Calculated properties

TaTiGe$_2$Si$_2$ (space group C2, #5) by LDA -> density of states within about 0.2 eV of the Fermi energy 0.305 states/eV per atom
Hf$_2$CN (space group R$\bar{3}$m, #166), (0001) in-plane biaxial strain of -3%, no out-of-plane cell relaxation by PBE -> density of states within about 0.2 eV of the Fermi energy 0.212 states/eV per atom, mean Fermi velocity ⟨v$_F$⟩ 9.342 10⁵ m/s
trigonal GST225 by optB88-vdW (remark: doubtful: it includes the strain energy of another functional's geometry) -> heat of formation -0.12 eV/atom; vs measured: formation enthalpy = -96.16 kJ/mol (layered tetradymite-like, 298 K, silver-saturated, extrapolated from 455-505 K, EMF of galvanic cells)
ordered Sc$_{0.5}$Al$_{0.5}$N (space group P4/mmm, #123), (100) biaxial strain, ε = +0.8% by GW (G0W0@PBEsol) -> computed band gap 1.74 eV
Al$_3$InP$_2$As$_2$ (space group I2$_1$2$_1$2$_1$, #24) by PBEsol -> computed band gap 1.22 eV
NaBaSnBiO6 (space group F-43m) by r²SCAN -> heat of formation -1.78 eV/atom
Os (osmium) (space group P6$_3$/mmc, #194), (0001) biaxial strain, ε = +1.5% by PBEsol -> density of states within about 0.2 eV of the Fermi energy 0.584 states/eV per atom, mean Fermi velocity ⟨v$_F$⟩ 7.787 10⁵ m/s, E$_{strained}$ − E$_{unstrained}$ 16.91 meV/atom, average of the two in-plane principal stresses (tension taken as positive) 12.42 GPa
Hf$_2$SrBaO$_6$ (space group Amm2, #38) by PBE (remark: doubtful) -> harmonic average of the effective mass of holes over crystal directions 1.271 m_e
Al$_3$NiRhPt (space group P3m1, #156) by PBE -> density of states within about 0.2 eV of the Fermi energy 0.514 states/eV per atom
MnCrCa$_3$O$_6$ (space group R$\bar{3}$c, #167) by PBE+U -> heat of formation -2.78 eV/atom
GaInS$_3$ (space group R$\bar{3}$, #148), uniaxial [0001] strain of -0.75% by PBE -> E$_{strained}$ − E$_{unstrained}$ 0.370 meV/atom, uniaxial stress σ (positive in tension) -0.762 GPa
c-boron monoarsenide, (001) biaxial strain, ε = -2.4% by LAK -> cell volume per atom 13.5 Å³/atom; vs measured: unstrained BAs (F-43m): volume = 13.63 Å³/atom (diffraction)
AlGaS$_3$ (space group C2/m, #12) by PBE (remark: doubtful) -> harmonic average of the effective mass of holes over crystal directions 0.469 m_e
Au$_2$NiSrAs (space group P4/nmm, #129) by PBE -> magnetization M 0.00 Bohr magnetons per atom
WVSi$_4$ (space group C2/m, #12) by PBE -> cell volume per atom 13.3 Å³/atom
Ca2Ni7B3 (space group P6/mmm) by PBE -> heat of formation -0.33 eV/atom
RuSnSr$_2$O$_6$ (space group I4/m, #87) by LDA (remark: doubtful: it includes the strain energy of another functional's geometry) -> heat of formation -2.36 eV/atom
NbWS$_3$Se (space group Cm, #8) by GFN1-xTB (tight binding) -> wavenumber of the lowest-lying optical phonon at the Brillouin zone centre (negative if imaginary) 22.59 cm⁻¹
YNaAsBr (space group P4/mmm, #123), (001) in-plane biaxial strain of -3%, no out-of-plane cell relaxation by optB88-vdW -> E$_{strained}$ − E$_{unstrained}$ 24.72 meV/atom, average of the two in-plane principal stresses (tension taken as positive) -5.660 GPa
Ge$_3$Cr$_2$As$_4$ (space group P6$_3$/mmc, #194) by PBE -> unit-cell parameter a 7.695 Å, unit-cell parameter c 6.644 Å
MgZrIr6Si4 (space group P6/mmm) by PET-OMat-S (machine-learned potential) -> wavenumber of the lowest-lying optical phonon at the Brillouin zone centre (negative if imaginary) -117.2 cm⁻¹
hcp yttrium (space group P6$_3$/mmc, #194), (0001) biaxial strain, ε = +2.4% by PBEsol -> cell volume per atom 32.3 Å³/atom; vs measured: unstrained Y (P63/mmc): volume = 33.79 Å³/atom (diffraction)
Au$_2$C (space group P4$_2$/mnm, #136) by r²SCAN (remark: doubtful: it includes the strain energy of another functional's geometry) -> heat of formation 1.38 eV/atom
YNbO$_4$ (yttrium orthoniobate) (space group P2$_1$, #4), (001) biaxial strain, ε = -2% by TPSS -> harmonic average of the effective mass of holes over crystal directions 1.800 m_e, E$_{strained}$ − E$_{unstrained}$ 10.06 meV/atom, average of the two in-plane principal stresses (tension taken as positive) -6.530 GPa
α-beryllium dichloride (space group Ibam, #72), (100) biaxial strain, ε = +2% by rVV10 -> cell volume per atom 22.1 Å³/atom; vs measured: unstrained BeCl2 (Ibam): volume = 22.58 Å³/atom (diffraction)
rock-salt europous oxide, uniaxial [111] strain of +1% by MACE-MPA-0 (machine-learned potential) -> cell volume per atom 16.5 Å³/atom; vs measured: unstrained EuO (Fm-3m): volume = 17.01 Å³/atom (diffraction)
Ga$_4$CaO$_7$ (space group C2/c, #15), uniaxial [001] strain of -1% by PBE -> E$_{strained}$ − E$_{unstrained}$ 0.681 meV/atom, uniaxial stress σ (positive in tension) -1.404 GPa
Al$_2$Ga$_3$InP$_6$ (space group P3m1, #156) by HSEsol -> computed lowest direct band-gap energy E$_{dir}$ 1.786 eV
PtCo$_6$Mn (space group P4/mmm, #123) by PBEsol (remark: doubtful) -> heat of formation 0.01 eV/atom
B$_2$NSb (space group R3m, #160) by MACE-MPA-0 (machine-learned potential) (remark: doubtful: it relaxed to a cell whose proportions differ from the given one's by over 8%) -> heat of formation 0.54 eV/atom
HfGeN$_2$ (space group C2/m, #12) by r²SCAN -> heat of formation -0.94 eV/atom
wurtzite Si$_{0.5}$Ge$_{0.5}$ (space group P6$_3$mc, #186) by PBE -> C$_{33}$ 178.5 GPa, C$_{44}$ 44.80 GPa